Ni₇Zr₂ (021) (space group C2/m, No. 12) (spin-restricted) was studied in DFT (r2SCAN), where its work function equals 4.24 eV.

Within the study of a defect (r2SCAN, against HSE06's band edges), the point defect Liᵢ in zinc silicate-II is found to have a defect's formation energy in mid-gap, under the growth that favours it of 0.50 eV and an interstitial's formation energy in mid-gap, from its element of -1.61 eV.

Within DFT (LDA), NbTi₃C₂ (space group R-3m, No. 166) is found to have a density of 5.64 g/cm³, an energy above competing phases of 72 meV/atom and a states at Fermi level of 0.69 per eV per atom.

Al10Ge2O19 (space group Cmc21) was studied in hybrid DFT (HSE06), where its calculated band gap equals 4.20 eV.

Within DFT (r2SCAN), Pd₄SiSb (102) (space group Pnma, No. 62) is found to have a work function of 4.56 eV.

α-silicon nitride was studied in SCAN, where its magnetic moment equals 0.00 μB/atom.

Interstitial Mg in HfNbO4 (space group I41md) was studied in DFT (r2SCAN) (remark: with one Nb atom pushed out of its site, with the framework broken), where its binding energy of one added Mg atom equals 0.60 eV.

Within HSE06 with spin-orbit coupling where it matters, averaged at 300 K, over all directions, SnZnSbP (space group Cc, No. 9) is found to have a mean hole mass in HSE06 of 0.22 mₑ.

Interstitial H in Pd6SnSb (space group P4/mmm) was studied in DFT (r2SCAN), where its binding energy of one added H atom equals -0.10 eV, its volume that one added H atom takes up equals 1.6 Å³ and its change of the cell's net moment with one H atom added equals 0.00 μB.

Within DFT (r2SCAN), YRbO₂ (0001) (space group R-3m, No. 166) is found to have a surface energy of 0.62 J/m2.

SnPd₃Mn₂ (space group C2/m, No. 12) was studied in DFT (r2SCAN) (remark: the magnetic order is undecided), where its magnetic moment equals 0.00 μB/atom.

Within DFT (LDA), Zr₄SiC₃ (space group P6₃/mmc, No. 194) is found to have a formation energy of -0.91 eV/atom.

Within hybrid DFT (HSE06), LiTeBr₄ (space group Cccm, No. 66) is found to have a calculated band gap of 0.00 eV.

Within DFT (r2SCAN), Al₁₅CoGe₁₆O₄₈ (space group P312, No. 149) is found to have a bulk modulus of 146 GPa.

Within the study of doping limits (r2SCAN+rVV10, against HSE06's band edges), Cu2CdGeTe3Se (space group Cm) is found to have a n-type doping limit below the conduction-band bottom of 0.20 eV and a p-type doping limit above the valence-band top of -0.16 eV.

Within DFT (r2SCAN), defect chalcopyrite cadmium thiogallate is found to have a volume of 22.8 Å³/atom. Experimentally, CdGa2S4 (I-4) has a volume of 22.37 Å³/atom (diffraction).